We ran r²SCAN on Heusler Au2MnAl and found that its volume is 16.1 Å³ per atom. We ran r²SCAN on Rb3AuGe4 in Pmmn and found that its volume is 33.3 Å³ per atom. As measured, it has a volume of 32.68 Å³/atom (diffraction). When PbBi2Se4 in R-3m is calculated with HSE06+D3, the volume is 27.5 Å³ per atom. When TiMoN2 in P21/m is calculated with r²SCAN, the volume is 9.8 Å³ per atom. When Y2SiP in Cmcm is calculated with r²SCAN, the volume is 22.5 Å³ per atom. When MgCu4In in F-43m is calculated with r²SCAN, the volume is 14.2 Å³ per atom. We ran r²SCAN on LiCu2Ga4 in P4/mmm and found that its volume is 14.6 Å³ per atom. We ran r²SCAN on Li3Ba2NbN4 in C2/c and found that its volume is 15.4 Å³ per atom. When CdIn4As4Se in Cm is calculated with r²SCAN+rVV10, the volume is 28.2 Å³ per atom. When LaTaO4 (lanthanum tantalate) in Cmc21 is calculated with r²SCAN, the volume is 13.7 Å³ per atom. Experimentally, it has a volume of 13.63 Å³/atom (diffraction). When Cu2TeSe2 in C2/m is calculated with r²SCAN+rVV10, the volume is 20.1 Å³ per atom. When Sc3Te3Se in I4132 is calculated with r²SCAN, the volume is 26.8 Å³ per atom.